First-principles data

Task: estimate the PBEsol result for a (100)-oriented surface of ScTaB<sub>2</sub> in Pmn2<sub>1</sub> (t<sub>film</sub> = 9.4 Å).
Answer: mean density of states in a window of roughly ±0.2 eV centred on E<sub>F</sub> 0.548 states/eV per atom

Task: estimate the LDA result for neutral copper in an interstitial position (Cu<sub>i</sub>) in half-Heusler ScPdSb (24-atom simulation cell, with respect to the elemental phases) (remark: doubtful: it includes the strain energy of another functional's geometry).
Answer: formation energy 1.05 eV

Task: estimate the PBE result for a neutral Ta vacancy in TaNb4N5 in P-6m2 (40-atom cell, from the pure elements) (remark: doubtful: it includes the strain energy of another functional's geometry).
Answer: formation energy 3.21 eV

Q: What does SevenNet-0 (machine-learned potential) give for the neutral niobium vacancy (V<sub>Nb</sub>) in full-Heusler NbFe<sub>2</sub>Al (32-atom simulation cell, with respect to the elemental phases)?
A: The formation energy is 3.76 eV.

Task: estimate the GFN1-xTB (tight binding) result for substitutional antimony (Sb<sub>Si</sub>) in β-tin Si in I4<sub>1</sub>/amd (on 1 of 48 sublattice sites).
Answer: mean density of states in a window of roughly ±0.4 eV centred on E<sub>F</sub> 0.509 states/eV per atom

Q: What does PBE give for the (001) surface of Ta2VC3 in Immm (18.3 Å film)?
A: The vacuum work function is 4.00 eV.

Q: What does revPBE give for a (110)-oriented surface of B2 NiMn in Pm-3m (t<sub>film</sub> = 10.1 Å)?
A: The vacuum work function is 4.30 eV.

Task: estimate the PW91 result for an aluminum substitutional on germanium (Al<sub>Ge</sub>) in ordered Ge<sub>1.5</sub>Si<sub>1.5</sub>N<sub>4</sub> in R3 (on 1 of 6 sublattice sites).
Answer: largest on-site spin moment 0.087 μB

Task: estimate the PBE result for neutral antisite sulfur on the iron sublattice (S<sub>Fe</sub>) in orthorhombic FeS<sub>2</sub> (biaxial ε<sub>∥</sub> = +2% on (001), 24 atoms/cell) (remark: doubtful: the moment doesn't fit the electron count, so bands are partly filled on this k-mesh).
Answer: total magnetic moment per cell 1.149 μB and largest on-site spin moment 0.180 μB

Task: estimate the PBEsol result for a (110)-oriented surface of B1 KF (t<sub>film</sub> = 7.5 Å).
Answer: average distance from each atom to its closest neighbor 2.538 angstrom, slab thickness d between the centres of the outermost atoms 5.490 angstrom and shortest interatomic distance d<sub>min</sub> 2.538 angstrom

Q: What does rVV10 give for neutral antisite platinum on the zirconium sublattice (Pt<sub>Zr</sub>) (site 1 of 3) in Zr<sub>3</sub>PtS<sub>4</sub>Te<sub>4</sub> in Pm (supercell size: 24 atoms)?
A: The mean density of states in a window of roughly ±0.4 eV centred on E<sub>F</sub> is 0.255 states/eV per atom.

Task: estimate the optB88-vdW result for a (010)-oriented surface of Zr<sub>2</sub>NbCN<sub>2</sub> in Imm2 (t<sub>film</sub> = 4.5 Å) (remark: doubtful: it includes the strain energy of another functional's geometry).
Answer: E<sub>surf</sub> 1.71 J/m2

Q: What does PET-MAD-S 1.6 (machine-learned potential) give for TlZn<sub>3</sub> in Immm?
A: The E<sub>form</sub> is 0.23 eV/atom.

Q: What does PBEsol give for Ag substituting for Pt (next to 2 Ge, 4 Pt and 4 Si) in Pt4GeSi3 in P21/m (12.5% Ag)?
A: The mean density of states in a window of roughly ±0.4 eV centred on E<sub>F</sub> is 0.293 states/eV per atom.

Task: estimate the PBEsol result for W<sub>2</sub>VMoSi<sub>8</sub> in P-1.
Answer: E<sub>form</sub> -0.51 eV/atom

Experimentally, Si0.5Ge0.5 (alloy, amorphous) has an optical gap of 1.43 eV (film, hydrogenated a-Si,Ge:H, about 50 at.% Ge, magnetron sputtered, Tauc plot).
Task: estimate the PBE result for a (10-10)-oriented surface of wurtzite Si<sub>0.5</sub>Ge<sub>0.5</sub> in P6<sub>3</sub>mc (10.3-Å-thick slab passivated with hydrogen).
Answer: computed band-gap energy 0.86 eV

Q: What does LDA give for Fe<sub>2</sub>MnPtNi<sub>4</sub> in Pmm2?
A: The mean density of states in a window of roughly ±0.4 eV centred on E<sub>F</sub> is 1.135 states/eV per atom, the spin polarisation of the electronic states near the Fermi level is -20.40 % and the largest on-site spin moment is 2.784 μB.

Task: estimate the r2SCAN result for Ta<sub>8</sub>C<sub>5</sub> in R-3m.
Answer: length of lattice vector a 6.230 angstrom and unit-cell edge length c 15.22 angstrom

Q: What does PBE give for a (110)-oriented surface of ZrVMnOs in F-43m (t<sub>film</sub> = 8.8 Å) (remark: doubtful)?
A: The mean density of states in a window of roughly ±0.2 eV centred on E<sub>F</sub> is 1.084 states/eV per atom.

Measurements on InGaO3 (P63/mmc) find a volume of 11.42 Å³/atom (diffraction).
Task: estimate the PBE result for InGaO<sub>3</sub> in P6<sub>3</sub>/mmc.
Answer: volume per atom 12.0 Å3/atom

Q: What does r2SCAN+D3(BJ) give for an atomically thin sheet of brucite (MgH<sub>2</sub>O<sub>2</sub>) (number of layers: 2)?
A: The conduction-band effective mass is 0.82 m0.

Q: What does PBE give for the neutral rhodium vacancy (V<sub>Rh</sub>) in RhTe in P6<sub>3</sub>/mmc (supercell size: 32 atoms)?
A: The mean density of states in a window of roughly ±0.4 eV centred on E<sub>F</sub> is 0.632 states/eV per atom.

Task: estimate the LDA result for Ga<sub>5</sub>N<sub>2</sub>P<sub>2</sub>As in R3m.
Answer: E<sub>form</sub> -0.25 eV/atom

Task: estimate the PET-OMat-S (machine-learned potential) result for Hf<sub>2</sub>Ta<sub>3</sub>C<sub>5</sub> in R-3m.
Answer: modulus of rigidity (Hill average) 190.1 GPa, E<sub>VRH</sub> 464.3 GPa, second-order elastic constant C<sub>11</sub> 518.4 GPa, second-order elastic constant C<sub>12</sub> 142.2 GPa, second-order elastic constant C<sub>13</sub> 170.8 GPa and second-order elastic constant C<sub>33</sub> 492.7 GPa